Computed values

Task: estimate the DFT (PBEsol) result for a neutral Ge vacancy (V_Ge) (site 2 of 3) in ordered Si0.5Ge0.5 in P-6m2 (36-atom cell) (remark: doubtful).
Answer: net spin moment of the cell 0.498 μB and largest spin moment on one atom 0.051 μB

Task: estimate the r2SCAN meta-GGA result for Ga substituting for Si in a sheet of SiS2 (11.1% Ga).
Answer: work function 6.58 eV

Q: What does r2SCAN meta-GGA give for Mg5Ag4Cu in P4/mmm?
A: The density of states within about 0.2 eV of the Fermi level is 0.257 states/eV per atom.

Q: What does r2SCAN meta-GGA give for Ba-site Y (Y_Ba) in BaTiO3 in P21/m (1 in 6)?
A: The net spin moment of the cell is 1 μB and the largest spin moment on one atom is 0.374 μB.

Task: estimate the SevenNet-0 (machine-learned potential) result for a neutral Zn-on-Cu antisite in H6Cu3ZnO6Cl2 in P-3m1 (36-atom cell, from the pure elements).
Answer: formation energy -1.84 eV

When bulk PbO (P4/nmm) is measured, the smallest direct gap is 2.84 eV (300 K, optical absorption).
Q: What does DFT-LDA give for the (001) surface of PbO in P212121 (13.0 Å film)?
A: The computed smallest direct gap is 1.856 eV.

Q: What does r2SCAN meta-GGA give for Ga substituting for B (3-fold site) in Ti3B4 in C2/m (1 in 20)?
A: The density of states within about 0.4 eV of the Fermi level is 0.360 states/eV per atom.

Task: estimate the EV93 result for the (10-11) surface of BaGa2Ge2 in P-3m1 (6.7 Å film).
Answer: density of states within about 0.2 eV of the Fermi level 0.119 states/eV per atom

Q: What does DFT (PBEsol) give for the (100) surface of AgCu9 in Cmmm (3.6 Å film) (remark: doubtful: the k-mesh, or the interpolation on it, may be too coarse)?
A: The density of states within about 0.2 eV of the Fermi level is 0.381 states/eV per atom.

Task: estimate the HSE06 hybrid DFT result for a film, in (110) orientation, of NbPdZn2 (about 8 Å thick (on the ordered crystal's own axes), with Ti for the outermost Nb).
Answer: computed band gap 0.00 eV

Task: estimate the vdW-DF3-opt1 result for a neutral V vacancy (site 2 of 7) in V13Pd3 in Amm2 (32-atom cell).
Answer: density of states within about 0.4 eV of the Fermi level 1.092 states/eV per atom

Task: estimate the DFT (PBEsol) result for neutral antisite Hf on the Al sublattice (Hf_Al) in Hf3Rh2PdAl3 in P31m (27-atom cell, from the pure elements).
Answer: formation energy 1.40 eV

Task: estimate the r2SCAN+SOC result for the (001) surface of MgIn8 in I4/mmm (9.8 Å film) (remark: doubtful).
Answer: density of states within about 0.2 eV of the Fermi level 0.369 states/eV per atom

Task: estimate the HSE06 hybrid DFT result for a neutral Al vacancy (V_Al) in Y3AuAl3Si2 in P31m (54-atom cell, from the pure elements) (remark: doubtful: it includes the strain energy of another functional's geometry).
Answer: formation energy 0.74 eV

Task: estimate the DFT (PBEsol) result for the (010) surface of Ga3BNAs3 in Cm (3.7 Å film).
Answer: surface energy 0.27 J/m2

Task: estimate the HSE06 hybrid DFT result for Sn3Te4 in R-3m.
Answer: density of states within about 0.4 eV of the Fermi level 0.460 states/eV per atom

Task: estimate the DFT (PBEsol) result for Y2Rh2Zn in Immm.
Answer: density of states within about 0.4 eV of the Fermi level 0.535 states/eV per atom, shear modulus (Hill average) 38.07 GPa, Young's modulus (Hill average) 103.0 GPa and Poisson's ratio (Hill average) 0.352

Task: estimate the DFT (PBEsol) result for the (001) surface of PdAsS in P213 (5.9 Å film).
Answer: density of states within about 0.2 eV of the Fermi level 0.541 states/eV per atom

Q: What does HSE06+D3(BJ) give for ordered W0.6Mo0.4S2 in Cm?
A: The computed smallest direct gap is 2.176 eV.

Task: estimate the DFT-LDA result for SrAg3Ga in I4mm (remark: doubtful: it includes the strain energy of another functional's geometry).
Answer: formation energy -0.22 eV/atom

Q: What does MACE-MPA-0 (machine-learned potential) give for a neutral Mg vacancy (V_Mg) in BaMg2S3 in Immm (30-atom cell, from the pure elements)?
A: The formation energy is 4.17 eV.

Q: What does HSEsol give for neutral antisite P on the Al sublattice (P_Al) in Ga3AlP2Sb2 in P3m1 (32-atom cell)?
A: The density of states within about 0.4 eV of the Fermi level is 0.151 states/eV per atom.

Q: What does r2SCAN meta-GGA give for a neutral Cu vacancy (V_Cu) in IrCu2Al3 in P4/mmm (24-atom cell, from the pure elements)?
A: The formation energy is 0.22 eV.

Q: What does r2SCAN meta-GGA give for a neutral Pb vacancy (V_Pb) in LiNbO3-type ZnPbO3 (40-atom cell)?
A: The net spin moment of the cell is 4 μB and the largest spin moment on one atom is 0.654 μB.

Q: What does SG4 give for Pb3SeTe2 in Pmmn?
A: The computed band gap is 0.49 eV.

Task: estimate the DFT (PBEsol) result for B substituting for Zn in MgZnRhO4 in Imma (1 in 4).
Answer: density of states within about 0.4 eV of the Fermi level 0.517 states/eV per atom, spin polarisation near the Fermi level -12.60 %, net spin moment of the cell 1.443 μB and largest spin moment on one atom 0.267 μB

Q: What does HSE12 give for SbSeCl in P3m1?
A: The computed band gap is 1.65 eV.

Q: What does SCAN+rVV10 give for a neutral Rh vacancy (V_Rh) in CaMg2Rh in Pnma (32-atom cell, from the pure elements) (remark: doubtful: it includes the strain energy of another functional's geometry)?
A: The formation energy is 1.92 eV.

Q: What does DFT-LDA give for the (010) surface of La2AlSi in Amm2 (9.0 Å film)?
A: The work function is 3.10 eV.

Q: What does DFT (PBEsol) give for neutral antisite Ti on the Zr sublattice (Ti_Zr) in a sheet of Zr2TiSe6 (36-atom cell)?
A: The work function is 5.33 eV.

Task: estimate the GW (G₀W₀@r2SCAN) result for a neutral O vacancy (V_O) (site 2 of 3) in Sr2AlBiO6 in P21/c (40-atom cell).
Answer: computed widest gap near the Fermi level 2.765 eV and computed gap between filled and empty levels 2.765 eV

Task: estimate the r2SCAN meta-GGA result for a neutral Al vacancy (V_Al) (next to 6 Al and 6 Nb) in Nb2MoAlC2 in P3m1 (48-atom cell).
Answer: mean outward shift of the defect site's first shell of neighbours -0.013 Å and largest shift of a host atom 0.158 Å